First-principles data

With r2SCAN+rVV10, we obtain for ordered YSb₀.₅P₀.₅ (P4/mmm, no. 123) a density of electronic states g(E) within roughly 0.4 eV on either side of the Fermi level of 0.098 states/eV per atom. Calculations on the strontium magnesium antimonide SrMg₂Sb₂ (P3̄m1, no. 164) with LDA yield a calculated E_gap of 0.83 eV. With PBE, we obtain for TiSiC2 (P3m1) a heat of formation of -0.14 eV per atom. Calculations on hcp Li (P63/mmc) with PBEsol (remark: doubtful: the k-mesh, or the interpolation on it, may be too coarse) yield an a-axis lattice constant of 3.033 Å, a cell length c of 5.078 Å, an average nearest-neighbor distance of 3.033 Å, a shortest Li nearest-neighbour distance of 3.033 Å and a distance from Li to its farthest first-shell neighbor of 3.084 Å. As measured, it has a = 3.111 Å (hexagonal). Calculations on zinc-blende BP (-1% uniaxial strain along [111]) with SevenNet-l3i5+D3(BJ) (machine-learned potential) yield an energy difference ΔE with respect to the unstrained lattice of 0.685 meV/atom and a tension-positive uniaxial stress of -1.944 GPa. With PBEsol, we obtain for ScPO₄ (I4₁/amd, no. 141) (on the lattice of YPO4) a calculated E_gap of 4.00 eV. As measured, unstrained ScPO4 (I41/amd) has a band gap of 7.2 eV. With PBEsol, we obtain for Ruddlesden-Popper Sr2TiO4 (I4/mmm) (-1.5% uniaxial strain along [001]) a strain averaged over the two transverse directions of 0.399 %. Calculations on Heusler TiCu2In (Fm-3m) with WC yield a density of electronic states g(E) within roughly 0.2 eV on either side of the Fermi level of 0.480 states/eV per atom and a mean Fermi velocity ⟨vF⟩ of 4.458 10⁵ m/s.